* GaTaCGe (space group P3m1), +1% biaxial strain in the (0001) plane: SevenNet-0 (machine-learned potential) (remark: doubtful: it relaxed to a cell whose proportions differ from the given one's by over 8%) atomic volume 17.2 Å³/atom
* hexagonal AlB₅N₆ (space group #189), pressure: 1.5 GPa: GFN1-xTB (tight binding) atomic volume 9.4 Å³/atom
* cubic BaSrTiSnO₆ (space group #216): GGA-PBEsol atomic volume 13.0 Å³/atom
* monoclinic YMnTeO₆ (space group #15): PBE+U atomic volume 12.8 Å³/atom
* 14H-silicon carbide, (0001) in-plane biaxial strain of -0.8%: MACE-MPA-0 (machine-learned potential) atomic volume 10.4 Å³/atom; vs expt.: unstrained SiC (P3m1): volume = 10.35 Å³/atom (diffraction)
* L10 NiFe (space group #123), (001) in-plane biaxial strain of +0.5%: CHGNet 0.3.0 (machine-learned potential) atomic volume 11.2 Å³/atom; vs expt.: unstrained NiFe (P4/mmm): volume = 11.49 Å³/atom (diffraction)
* rhombohedral CdZnSSe (space group #160), (0001) in-plane biaxial strain of +0.5%: Stillinger-Weber (force field) atomic volume 23.8 Å³/atom
* rhombohedral B₂AsSb (space group #160): GGA-PBE atomic volume 16.5 Å³/atom
* orthorhombic AgAuSe (space group #63): GGA-PBEsol atomic volume 21.7 Å³/atom
* rhombohedral BaPb₃ (space group #166), uniaxial strain ∥ [0001]: +2%: PET-MAD-S 1.6 (machine-learned potential) atomic volume 34.7 Å³/atom
* B2 ScRu: TPSS atomic volume 16.3 Å³/atom; vs expt.: volume = 16.43 Å³/atom (diffraction)
* orthorhombic HfTiSi₄ (space group #38), (001) in-plane biaxial strain of -3%: GGA-PBE atomic volume 14.8 Å³/atom
* tetragonal ScInN₂ (space group #123): PET-MAD-S 1.6 (machine-learned potential) atomic volume 12.0 Å³/atom
* tetragonal yttria (space group #115): r²SCAN atomic volume 15.6 Å³/atom; vs expt.: Y2O3 (Ia-3): volume = 14.91 Å³/atom (diffraction)
* Cd4SSeTe2 (space group Pm), -2.4% biaxial strain in the (001) plane: optB88-vdW atomic volume 31.5 Å³/atom
* rhombohedral Zn₂SnGeO₆ (space group #146), (0001) in-plane biaxial strain of -0.75%: GGA-PBE atomic volume 10.7 Å³/atom